DFT results

When AgAuCuNbTe4 [P222] is calculated with GGA-PBEsol, the minimum optical phonon frequency ω_min at the Γ point (imaginary modes negative) is 41.25 1/cm.
When LaTaN2Te [P4mm] is calculated with GGA-PBEsol, the cell volume per atom is 20 Å³ per atom.
We ran r²SCAN on Mg3Zn4Se7 [R3] and found that its formation enthalpy is -1.1 eV per atom.
When ordered Mg0.5Cd0.5GeAs2 [I-4] (+2% axial strain in the [100] direction) is calculated with GGA-PBEsol, the minimum optical phonon frequency ω_min at the Γ point (imaginary modes negative) is 50.01 1/cm.
When ordered GaTe0.25S0.75 [P3m1] (-2.25% isotropic strain within the (0001) plane) is calculated with rVV10, the minimum optical phonon frequency ω_min at the Γ point (imaginary modes negative) is 19.68 1/cm.
When rhombohedral Se [R-3] (at 4 GPa) is calculated with HSE06+D3, the minimum optical phonon frequency ω_min at the Γ point (imaginary modes negative) is 92.79 1/cm.
When ordered Zn2AsI0.5Br0.5 [I-4] (-1.6% isotropic strain within the (100) plane) is calculated with GGA-PBEsol, the cell volume per atom is 25 Å³ per atom.
When ordered In0.8Ga0.2Sb [Imm2] (biaxially strained by +2.4% in the (001) plane, cell otherwise fixed) is calculated with r²SCAN, the ΔE vs. the undeformed cell is 11.34 meV atom⁻¹ and the half-trace of the in-plane stress tensor (compression negative) is 2.134 GPa.
We ran r²SCAN on Rb2TeI6 [Fm-3m] and found that its ε_∞ (isotropic average) is 4.885, its static refractive index n(0) averaged over directions is 2.210 and its refractive index difference n_e − n_o is 0.000.
When Al2PAs [R-3m] (+2.4% biaxial strain in the (0001) plane) is calculated with HSE, the electronic density of states near the Fermi level (within about 0.2 eV) is 0.261 states/eV per atom, the ΔE vs. the undeformed cell is 11.16 meV atom⁻¹ and the half-trace of the in-plane stress tensor (compression negative) is 4.004 GPa.
In the lab, BeO (P42/mnm) shows a volume of 6.97 Å³/atom (diffraction). We ran PET-MAD-S 1.6 (machine-learned potential) on β-BeO and found that its cell volume per atom is 7 Å³ per atom.
When potassium lithium phosphide (K2LiP) [R3m] is calculated with revPBE0, the calculated electronic band gap is 1.2 eV.